First-principles data

| Crystal | Symmetry | Case | measured | Method | V/N [Å^3/atom] |
|---|---|---|---|---|---|
| MgCd2Se3 | Cmc21 | - | - | PET-OMAD-S (machine-learned potential) | 27.5 |
| GaAlB₂N₄ | #160 | under 6 GPa pressure | - | DFT-PBEsol | 8.2 |
| LuZnSn₂ | #129 | - | - | SevenNet-0 (machine-learned potential) | 23.0 |
| Sn₂PbSiO₈ | #12 | - | - | PET-MAD-S 1.6 (machine-learned potential) | 11.3 |
| Mn₃FeNi₂ | #123 | biaxially strained by +1.5% in the (110) plane | - | DFT (r2SCAN) | 12.6 |
| cubic perovskite BaNbO₃ | #221 | - | volume 13.18 Å³/atom (diffraction) | DFT (LDA) | 13.5 |
| Cs3KRb2Au3Br3 | Cm | - | - | DFT-PBEsol | 42.2 |
| CaPtIn₅ | #123 | - | - | optPBE-vdW | 24.9 |
| Y4PAsBiSb | P2/m | - | - | SOGGA | 25.7 |
| ScNiPdIn | #216 | - | - | MACE-MPA-0 (machine-learned potential) | 16.8 |
| Ta2CN | Cmc21 | - | - | MS2 | 11.0 |
| Ni2In-type Mg₂Si | - | - | Mg2Si (Fm-3m): volume 21.34 Å³/atom (diffraction) | TM | 18.5 |